We ran MACE-MPA-0 (machine-learned potential) on the Co-Ir-Pt-Cu compound CoIrPt2Cu2 (No. 12) (SL with (m, n) = (1, 1)) and found that its average volume per atom is 13.7 Å3/atom.
When A15 triniobium aluminide is calculated with r2SCAN meta-GGA, the average volume per atom is 17.4 Å3/atom.
When Bi2Se2ICl (P3m1) (2 + 2 superlattice) is calculated with HSE06+D3(BJ), the average volume per atom is 30.4 Å3/atom.
We ran SOGGA on the Eu-Ir-Pt compound Eu2Ir3Pt (No. 166) and found that its average volume per atom is 17.9 Å3/atom.
We ran SevenNet-l3i5 (machine-learned potential) on GeHfO3 (No. 160) and found that its average volume per atom is 14.5 Å3/atom.
We ran HSE06 hybrid DFT on the Hf-Fe-Zn-Ag compound HfFeZn2Ag2 (No. 115) (SL with (m, n) = (2, 2)) and found that its average volume per atom is 16.8 Å3/atom.
We ran r2SCAN meta-GGA on chalcopyrite-type CuPN2 and found that its average volume per atom is 9.5 Å3/atom.
When strontium germanate (No. 221) is calculated with HSE06 hybrid DFT, the average volume per atom is 10.9 Å3/atom. When SrGeO3 (C2/c) is measured, the volume is 15.91 Å³/atom (293 K, diffraction).
We ran PET-OMat-S (machine-learned potential) on Hf2Ti2In2AlGa (No. 25) (SL with (m, n) = (2, 2)) and found that its average volume per atom is 18.9 Å3/atom.
We ran EAM (force field) on Pt2Co3Cu3 (R-3m) (1 + 1 superlattice) and found that its average volume per atom is 11.8 Å3/atom.
When AgPtB (P-6m2) (2 + 2 superlattice) is calculated with vdW-DF3-opt1, the average volume per atom is 13.2 Å3/atom.
We ran DFT (PBEsol) on Ta2Cr3Co (R-3m) and found that its average volume per atom is 13.1 Å3/atom.
We ran DFT-LDA on CoNiGa2 (P4/mmm) (1 + 1 superlattice) and found that its average volume per atom is 11.3 Å3/atom.
When the Ca-Co-Sn compound CaCoSn (No. 129) is calculated with DFT (PBEsol), the average volume per atom is 21.6 Å3/atom.
When NbSeSH (No. 160) (SL with (m, n) = (1, 1)) is calculated with rev-vdW-DF2, the average volume per atom is 15.8 Å3/atom.
We ran PET-OMat-S (machine-learned potential) on HfTiInGa (P4mm) and found that its average volume per atom is 18.8 Å3/atom.
We ran OFR2 on BaCaO4 (barium calcium oxide) (No. 67) (SL with (m, n) = (2, 2)) and found that its average volume per atom is 14.2 Å3/atom.
We ran r2SCAN meta-GGA on the Ca-Cu-Bi compound CaCuBi (No. 216) and found that its average volume per atom is 24.4 Å3/atom.
When the W-Pd-Cd-Au compound W2Pd4CdAu (No. 166) (SL with (m, n) = (2, 2)) is calculated with PET-OMAD-S (machine-learned potential), the average volume per atom is 15.6 Å3/atom.
When Mn2Ir5Rh5 (Pmmm) (1 + 1 superlattice) is calculated with DFT (PBEsol), the average volume per atom is 13.5 Å3/atom.
When Hg2SnGeAs2P2 (C2) (1 + 1 superlattice) is calculated with SG4, the average volume per atom is 24.9 Å3/atom.
When SmScAs2 (samarium scandium arsenide) (No. 166) is calculated with PET-OMat-S (machine-learned potential), the average volume per atom is 23.5 Å3/atom.
When the Mg-Ta-Pt-Au compound MgTaPtAu (No. 99) (SL with (m, n) = (1, 1)) is calculated with r2SCAN meta-GGA, the average volume per atom is 16.6 Å3/atom.
When the Hf-Zr-Cu-Ga compound HfZrCu2Ga2 (No. 187) (SL with (m, n) = (2, 2)) is calculated with DFT (PBEsol), the average volume per atom is 15.9 Å3/atom.